DFT results

* PdPtSi2 (space group Pmc21): SCAN computed bandgap energy 0.00 eV
* bixbyite In2O3 (space group Ia-3): SevenNet-0 (machine-learned potential) enthalpy of formation -1.63 eV per atom [lab value: formation enthalpy -925.8 kJ/mol (298 K, Kubaschewski thermochemical tables)]
* Mg4TiSnO8 (space group F-43m), +1.5% shear strain between [110] and [001]: hybrid DFT (HSE06) computed lowest direct bandgap 4.730 eV
* TiTaNb2Co8 (space group R3m), -1.5% biaxial strain in the (0001) plane: MACE-MPA-0 (machine-learned potential) E(ε) − E(0) 6.083 meV atom⁻¹, ⟨σ_∥⟩ (tension positive) -5.257 GPa
* ordered GeS0.5Se0.5, freestanding sheet, -2% biaxial strain in its plane: DFT (PBE) hole effective mass (harmonic mean over directions) 0.115 m0
* gamma-TiH (space group P42/mmc), +2.4% biaxial strain in the (001) plane: WC softest optical mode frequency at q = 0 (negative if unstable) 199.2 cm^-1
* ScFe6Ge6 (space group P6/mmm), spins ferromagnetic: DFT (r2SCAN) net spin moment 1.03 Bohr magnetons per atom
* EuSiSb2 (space group P3m1): SCAN (remark: doubtful: it includes the strain energy of another functional's geometry) enthalpy of formation -0.01 eV per atom
* SrAu5 (space group P6/mmm), +1.5% uniaxial strain along [0001]: DFT (PBE) atomic volume 22.0 Å³ per atom [lab value: unstrained SrAu5 (P6/mmm): volume 21.10 Å³/atom (diffraction)]
* smithsonite (ZnCO3): DFT (LDA) atomic volume 9.0 Å³ per atom [lab value: volume 9.39 Å³/atom (diffraction)]
* MgCo6Ge6 (space group P6/mmm), +1% biaxial strain in the (10-10) plane: DFT (r2SCAN) average DOS within approximately ±0.4 eV of the Fermi level 0.469 states/eV per atom, E(ε) − E(0) 2.963 meV atom⁻¹, ⟨σ_∥⟩ (tension positive) 3.857 GPa
* Sb2Se2Te (space group R-3m): PBE+D3(BJ) (remark: doubtful: the gap is so narrow that the bands may be crossed or inverted) computed lowest direct bandgap 0.140 eV
* tetragonal LaOCl (space group P4/nmm), +4.5% biaxial strain in the (100) plane: DFT (PBE) (remark: without LO-TO splitting) highest phonon wavenumber at q = 0 (without LO–TO splitting) 445 cm^-1
* SrCd4S5 (space group R-3m), at 3 GPa: MACE-MPA-0 (machine-learned potential) atomic volume 21.2 Å³ per atom
* ordered W0.5Mo0.5S2 (space group Pmma), at 2 GPa: hybrid DFT (HSE06) computed lowest direct bandgap 1.908 eV [lab value: W0.5Mo0.5S2 (alloy, 2H, P63/mmc) at ambient pressure: smallest direct gap 1.94 eV (80 K, reflectance spectroscopy)]
* HfZr2SnO8 (space group Amm2), +4.5% shear strain between [001] and [100]: DFT (PBEsol) E(ε) − E(0) 0.219 meV atom⁻¹, τ 0.675 GPa